Computed values

compound, space group, system, functional, remark, theoretical energy gap [eV], measured
MoBr6, R-3, P = 8 GPa, sX-LDA, -, 0.00, -
Zr2Cu3In2, R-3m, -, PBEsol, -, 0.00, -
CoSbS, Pmn21, same cell size and shape as CoAsS, PBEsol, -, 0.00, "unstrained CoSbS (Pbca): band gap = 0.62 eV (single crystal, 10 K, absorption edge in optical conductivity)"
Ba2SbBr, R-3m, -, HSE06, -, 1.55, -
Na2MnSnS4, I-4, -, PBE0, -, 3.78, "NaSn0.5Mn0.5S2 (alloy, trigonal, R-3m): band gap = 0.7 eV"
HfZr2GeO8, I-42m, -, r2SCAN, -, 4.65, -
Ir2CuGa, Fm-3m, -, HSE06, -, 0.00, -
AgMn2AlO4, I-42m, -, PBEsol+DMFT, not the ground state, 1.90, -
MgCuAgHfTe4, I-4, -, HSE06, -, 1.89, -
LaRhP, I41md, "-2.4% [110] uniaxial strain, lateral dimensions fixed", r2SCAN, -, 0.00, "unstrained LaRhP (I41md): band gap = 0 eV (a metal, no gap)"
ferroelectric LiTaO3, R3c, uniaxially strained by -3% along [0001], MS1, -, 4.30, unstrained LiTaO3 (R3c): band gap = 4.7 eV
Nb6IrAl, Pm-3, -, MS-B86bl, -, 0.00, -
ScGaZnO4, R3m, -, HSE06, -, 4.21, -
ZnBe4Se2Te3, I-4m2, -, HSE06, -, 2.44, -
TiO, P-62m, ε_biax = -0.8% in the (10-10) plane, HSE06, -, 0.00, -
ordered Cd0.5Hg0.5Se, Cm, -, r2SCAN+SOC, doubtful: the gap is so narrow that the bands may be crossed or inverted, 0.10, -
AuSeBr, P-1, -, r2SCAN+D3(BJ), -, 0.52, -
In2AlSb3, Cm, -, r2SCAN, -, 0.00, -
CeIrCoO6, P312, -, HSE06, doubtful, 0.87, -
GaB2As2Sb, Imm2, -, r2SCAN, -, 0.00, -
CsTiO6Cl, P312, ε_biax = +1.2% in the (0001) plane, B1WC, -, 2.65, -
paramontroseite VO2, -, -, HSE06, doubtful, 1.20, VO2 (phase not stated): band gap = 0.6 eV (insulating phase)
Ti3SnO8, C222, -, TASK, -, 3.23, -
Mg2HfZrPt4, P4/mmm, -, HSE06, -, 0.00, -
LiVI3, P63/mmc, -, r2SCAN, not the ground state, 1.41, -
AlSiCN, P3m1, uniaxially strained by -2.4% along [11-20], HSE06, -, 4.23, -
LiNbO3-type ZnSnO3, -, uniaxially strained by +0.75% along [0001], HSE06, -, 3.10, unstrained ZnSnO3 (R3c): band gap = 3.4 eV
TiCu4ZnAl2, P4/mmm, -, r2SCAN, -, 0.00, -
BiSbS2Te, Cm, -, HSE06+D3(BJ), -, 0.76, -
KAcPb2Se4, I4/mmm, -, HISS+SOC, -, 0.80, -
RhPt3, P4/mmm, -, HSEsol, -, 0.00, -
BaNi2Si, Pmmn, -, mBEEF, -, 0.00, -